Calculated properties

Ge<sub>3</sub>SiO<sub>8</sub> [P2/m] was studied in PBEsol, where its volume equals 9.0 A^3/atom.

ZrTi3N4 [C2/m] (+3% biaxial strain in the (010) plane) was studied in PBE, where its lattice parameter a equals 10.48 Å, its b equals 3.017 Å, its lattice constant c equals 5.503 Å, its crystal density equals 5.636 g/cm^3, its mean nearest-neighbor separation equals 2.139 Å and its minimum first-shell distance around Ti equals 2.112 Å.

Within PET-MAD-S 1.6 (machine-learned potential), TaWMo<sub>3</sub>P<sub>5</sub> [P3m1] (remark: without LO-TO splitting) is found to have a highest optical phonon frequency at Γ of 434 cm⁻¹.

Li<sub>2</sub>Mn<sub>2</sub>CoO<sub>8</sub> [C2/m] (+1% biaxial strain parallel to (001)) was studied in PBEsol (remark: doubtful), where its lattice parameter a equals 9.745 Å, its b equals 5.652 Å, its lattice constant c equals 5.867 Å, its crystal density equals 3.928 g/cm^3, its mean nearest-neighbor separation equals 1.857 Å and its minimum first-shell distance around O equals 1.825 Å.

Within r²SCAN, ZrTiV4Si12 [P2] is found to have a lattice parameter a of 4.643 Å, a b of 6.440 Å, a lattice constant c of 8.093 Å, a crystal density of 4.666 g/cm^3, a mean nearest-neighbor separation of 2.494 Å and a β (conventional cell) of 90.45 deg.

Within LDA+U, Ba<sub>2</sub>SbVO<sub>6</sub> [P4/mmm] (spin-restricted) (remark: doubtful: it includes the strain energy of another functional's geometry) is found to have an energy relative to the ferromagnetically initialized configuration of 894.2 meV per V atom.

Within PBE, Cr<sub>3</sub>Co<sub>2</sub>Si [Fd-3m] is found to have a lattice parameter a of 10.35 Å.

Pb<sub>2</sub>GaVO<sub>6</sub> [P4/mmm] (under 8 GPa) was studied in PBEsol (remark: doubtful: the k-mesh, or the interpolation on it, may be too coarse), where its near-Fermi-level density of states (DOS, window half-width ≈ 0.2 eV) equals 0.072 states/eV per atom.

Zn2SSe [R3m] was studied in PBEsol, where its calculated E<sub>g</sub>^dir equals 1.424 eV.

Within PBEsol, MgCd<sub>2</sub>SeTe<sub>2</sub> [P3m1] (-2.4% strain along [1-100], no Poisson relaxation) (remark: doubtful) is found to have a minimum first-shell distance around Se of 2.618 Å.

Within r²SCAN+rVV10, Fe<sub>3</sub>CoB<sub>4</sub> [Pm] (uniaxial strain ε = +2% along [001]) is found to have a near-Fermi-level density of states (DOS, window half-width ≈ 0.2 eV) of 0.567 states/eV per atom, a spin polarization around the Fermi energy of -30.47 % and a maximum atom-resolved spin moment of 2.108 μB.

Within PET-MAD-S 1.6 (machine-learned potential), Rb<sub>2</sub>AuGaH<sub>6</sub> [Fm-3m] is found to have a volume of 12.6 A^3/atom.

Within r²SCAN, MgTi2O4 [Fd-3m] (+2% biaxial strain in the (001) plane) is found to have a total magnetic moment per atom of 0.28 μB/atom.

Within PBEsol, SiGe [I-4m2] is found to have a crystal density of 5.026 g/cm^3, a lattice parameter a of 4.959 Å, a lattice constant c of 2.707 Å and a ⟨d⟩ from the Ge site to its 6 NNs of 2.616 Å.

NaSrIn<sub>3</sub>P<sub>4</sub> [P-43m] was studied in PBE (remark: without LO-TO splitting), where its highest optical phonon frequency at Γ equals 346 cm⁻¹.

Within vdW-DF-cx, WVAs2Cl2 [P-6m2] (at 2 GPa) is found to have a near-Fermi-level density of states (DOS, window half-width ≈ 0.2 eV) of 0.605 states/eV per atom.

Within HSE06, Cd<sub>2</sub>TeS [P-4m2] is found to have a calculated band gap of 1.29 eV.

MgMn<sub>2</sub>Se<sub>4</sub> [Fd-3m] (spin-restricted) was studied in WC (remark: doubtful), where its near-Fermi-level density of states (DOS, window half-width ≈ 0.4 eV) equals 1.580 states/eV per atom.

Within r²SCAN, Co2P [Fm-3m] is found to have a near-Fermi-level density of states (DOS, window half-width ≈ 0.2 eV) of 0.461 states/eV per atom and a ⟨v<sub>F</sub>⟩ of 5.552 10⁵ m/s.

Ti<sub>4</sub>Ni<sub>4</sub>GeSi<sub>3</sub> [Pm] (strained +2.25% in shear between [010] and [001]) was studied in PBEsol, where its calculated band gap equals 0.00 eV.

γ''-FeN (under 3 GPa) was studied in PBEsol (remark: doubtful), where its volume equals 9.1 A^3/atom. As measured, FeN (F-43m) at ambient pressure has a volume of 9.99 Å³/atom (diffraction).

4H-SiC (+1% biaxial strain parallel to (0001)) was studied in PBE, where its hole effective mass (harmonic mean over directions) equals 0.611 m₀, its E<sub>strained</sub> − E<sub>unstrained</sub> equals 3.667 meV per atom and its avg. in-plane stress (+ = tension) equals 5.567 GPa. As measured, unstrained SiC (4H, P63mc) has a hole mass of 1 m_e (300 K).

Li<sub>3</sub>AuO [Pm-3m] was studied in SevenNet-0 (machine-learned potential), where its G<sub>H</sub> equals 26.14 GPa, its Young's modulus (Voigt–Reuss–Hill average) equals 68.01 GPa, its single-crystal elastic constant C11 equals 76.52 GPa, its single-crystal elastic constant C12 equals 47.20 GPa, its single-crystal elastic constant C44 equals 38.48 GPa and its Poisson's ratio ν<sub>H</sub> in the Hill approximation equals 0.301.

Within PBEsol, Ba2CoCuO6 [P-3m1] (remark: doubtful) is found to have a volume of 13.2 A^3/atom.

GaAlBN<sub>3</sub> [P3m1] was studied in HSE06@PBE, where its calculated band gap equals 4.32 eV.

Within PBE, AlInGa₂O₆ [Cm] (remark: doubtful: it includes the strain energy of another functional's geometry) is found to have a ΔH<sub>f</sub> of -1.91 eV/atom.

Within HSE06, FeTeS [Pmn21] (+2.25% shear strain between [001] and [100]) is found to have a calculated band gap of 1.38 eV.

Sr2TiSnO6 [P4/mmm] was studied in PBEsol, where its ΔH<sub>f</sub> equals -2.76 eV/atom.

Within PBE+D3(BJ), Bi<sub>3</sub>Te<sub>2</sub>Se [P3m1] is found to have a volume of 31.9 A^3/atom.

Within PBE, ZrTaSi<sub>2</sub> [Pmm2] is found to have a ΔH<sub>f</sub> of -0.36 eV/atom.

Within PBEsol, YSc<sub>2</sub>In<sub>3</sub>N<sub>6</sub> [P3m1] (-1% biaxial strain parallel to (0001)) is found to have a calculated E<sub>g</sub>^dir of 1.562 eV.

WC-type VN [P-6m2] was studied in LDA, where its ⟨v<sub>F</sub>⟩ equals 2.429 10⁵ m/s.